First-principles data

According to WC, zinc aluminate spinel in Fd3̄m has a volume of 9.5 Å³/atom. Experiment gives it a volume of 9.46 Å³/atom (diffraction).
According to MS2, ZnSn3 in P63/mmc has a density of states within about 0.2 eV of the Fermi level of 0.452 states/eV per atom.
At the PBEsol level, In₂Ca₃As₄ in Pnnm (under biaxial strain of -1.5% in the (010) plane) (remark: doubtful: the gap is so narrow that the bands may be inverted) shows a mean electron mass of 0.05 m_e.
At the r2SCAN level, NiAs-type SnPt in P6₃/mmc (uniaxially strained by +2% along [112̄0], zero transverse strain) (remark: doubtful: it includes the strain energy of another functional's geometry) shows an energy relative to the unstrained cell of 14.26 meV/atom.
According to PBEsol, 3R-copper indium oxide has a volume of 13.6 Å³/atom. As measured, it has a volume of 13.60 Å³/atom (diffraction).
According to PET-OMat-S (machine-learned potential), NbCu in P-6m2 has an energy of formation of 0.25 eV/atom.
According to PBE, tantalum monoarsenide in I4₁md (under biaxial strain of -0.75% in the (001) plane) has an energy relative to the unstrained cell of 1.883 meV/atom and a mean in-plane stress, positive in tension of -2.257 GPa.
According to HSE06@PBE, InAlPSb in Pmm2 (-3% uniaxial strain along [001]) has a calculated smallest direct gap of 0.953 eV.
According to HSE06@PBE, RbBe2BO3F2 in R32 has a calculated band gap of 7.92 eV. When it is measured, the optical gap is 7.75 eV (UV absorption edge).
According to PBEsol, ZnPbSeTe in P3m1 has a lowest optical phonon at the zone centre (negative if imaginary) of 24.85 cm⁻¹, a mean electronic relative permittivity of 9.256 and a long-wavelength refractive index (mean over directions) of 3.042.
At the LDA level, Al₂Ba₃Si₂ in Immm (under biaxial strain of +0.5% in the (001) plane) shows a density of states within about 0.2 eV of the Fermi level of 0.475 states/eV per atom.
At the HSE06 level, InGaAl2N4 in P-42m (at 5 GPa) shows a calculated band gap of 3.16 eV.
According to MACE-MPA-0 (machine-learned potential), Hg2SeTe in P-4m2 (-1.5% uniaxial strain along [001]) has a volume of 33.9 Å³/atom.
According to PET-MAD-S 1.6 (machine-learned potential), Sc₄GaN₅ in I4/m has an elastic constant C44 of 161.4 GPa.
At the PBEsol level, TaGe2 in I4/mmm (+2% uniaxial strain along [100]) shows a lattice constant c of 8.423 Å, a density of 11.26 g/cm³, a mean distance to the nearest neighbour of 2.759 Å, a shortest distance from Ge to its first shell of neighbours of 2.758 Å, a longest distance from Ge to its first shell of neighbours of 2.832 Å and a mean transverse strain of -0.540 %. Measurements on unstrained TaGe2 (CrSi2 type, P6222) find a density of 11.392 g/cm³ (X-ray density).
According to rVV10, SnBa₂GeF₈ in P4mm has an energy of formation of -3.22 eV/atom.